With DFT-PBEsol, we obtain for HfCoC$_2$ (P4/nmm, No. 129) an energy of formation of -0.42 eV/atom.
With PET-OMAD-S (machine-learned potential), we obtain for BaNa$_2$GeSSe$_3$ (Cmm2, No. 35) a transverse speed of sound in a polycrystal of 1.861 km/s and an elastic Debye temperature of 208.4 K.
Calculations on In$_2$GaAlP$_4$ (R3m, No. 160) with DFT (LDA) yield a hole mass (harmonic mean over directions) of 0.202 m_e.
With DFT-PBEsol, we obtain for CrRuP (Pnma, No. 62) (7.5 GPa) (remark: doubtful: the smearing may have much effect on the result) a reflectance at 589 nm of 60.62 %, a refractive index at 589 nm of 4.073 and an extinction coefficient at 589 nm of 3.954.
With BEEF-vdW, we obtain for MgPbSnS$_3$ (P3m1, No. 156) an elastic constant C13 of 40.31 GPa, an elastic constant C33 of 96.74 GPa, an elastic constant C44 of 38.27 GPa, a Poisson's ratio (Hill average) of 0.278, a longitudinal speed of sound in a polycrystal of 4.310 km/s and a transverse speed of sound in a polycrystal of 2.391 km/s.
Calculations on TaV$_5$C$_4$ (P4/m, No. 83) with DFT-PBEsol (remark: without LO-TO splitting) yield a top optical phonon of 632 cm-1.
Calculations on Cu$_2$Se$_3$ (Cmcm, No. 63) (under biaxial strain of +1.6% in the (010) plane) with r²SCAN+rVV10 yield a lattice constant a of 6.394 Å, a lattice constant b of 12.55 Å, a lattice constant c of 5.367 Å, a density of 5.612 g/cm³, a mean distance to the nearest neighbour of 2.405 Å and a shortest distance from Cu to its first shell of neighbours of 2.444 Å.
With HSEsol, we obtain for Sr2Cu2O5 (Pbam) (-1.2% uniaxial strain along [100]) (remark: doubtful) a computed smallest direct gap of 0.720 eV.
With DFT-HSE06, we obtain for RbSrCl3 (P4/mbm) (remark: doubtful) a hole mass (harmonic mean over directions) of 1.745 m_e.
With DFT-r2SCAN, we obtain for Ge$_2$STe (R3m, No. 160) (remark: doubtful: it relaxed to a cell whose proportions differ from the given one's by over 8%) a lowest optical phonon at the zone centre (negative if imaginary) of 56.44 cm⁻¹.
Calculations on LaCoPtSi$_2$ (P4/nmm, No. 129) with HSE03 yield a computed band gap of 0.00 eV.
When CuH (P63mc) is measured, the bulk modulus is 72.5 GPa (298 K, DAC XRD compression). Calculations on NaCl-type CuH with DFT-PBEsol yield a bulk modulus of 154 GPa.
With DD-RSH-CAM, we obtain for Si$_2$CN$_4$ (Aea2, No. 41) a computed band gap of 7.42 eV.
With optPBE-vdW, we obtain for ZrMoSi (Pnma, No. 62) a density of states within about 0.4 eV of the Fermi level of 0.486 states/eV per atom.
With TASK, we obtain for Pb$_4$BiSbBr$_2$ (P$\bar{1}$, No. 2) a density of states within about 0.4 eV of the Fermi level of 0.159 states/eV per atom.
As measured, CsVCl3 (P63/mmc) has a volume of 26.79 Å³/atom (diffraction). With DFT-PBEsol, we obtain for CsVCl$_3$ (P6$_3$/mmc, No. 194) (remark: doubtful: the run may have ended in a false, metastable or unconverged electronic or spin state) a volume of 25.5 Å³/atom.
With DFT (LDA), we obtain for Sr$_2$Ge$_3$Se$_8$ (C2/m, No. 12) (2 GPa) a computed band gap of 0.00 eV.
Calculations on MnAu$_6$Li (C2/m, No. 12) (same cell size and shape as MnAu$_6$Zn) with WC yield a computed band gap of 0.00 eV.
Calculations on SrTiV$_2$O$_8$ (C2/m, No. 12) with DFT-HSE06 yield a computed band gap of 3.83 eV.
With DFT-r2SCAN, we obtain for MgIrAgIn (P42/mmc) a density of 10.74 g/cm³ and a mean distance to the nearest neighbour of 2.806 Å.
Calculations on alpha-NbO$_2$ (I4$_1$/a, No. 88) (6 GPa) with CAM-B3LYP (remark: without LO-TO splitting) yield a top optical phonon of 898 cm-1.
With DFT-r2SCAN, we obtain for Na$_2$InGaTe$_4$ (Amm2, No. 38) an energy relative to the I-42m order of 6.685 meV/atom.
Calculations on Sn$_5$Ge$_{10}$C (P3m1, No. 156) with MACE-MPA-0 (machine-learned potential) yield a shear modulus (Hill average) of 20.92 GPa, a Young's modulus (Hill average) of 55.94 GPa, an elastic constant C11 of 86.19 GPa, an elastic constant C12 of 43.14 GPa, an elastic constant C13 of 40.21 GPa and an elastic constant C33 of 94.99 GPa.
In experiments on TaC (Fm-3m), the volume is 11.04 Å³/atom (diffraction). With LAK, we obtain for rock-salt TaC (Fm-3m) a volume of 11.3 Å³/atom.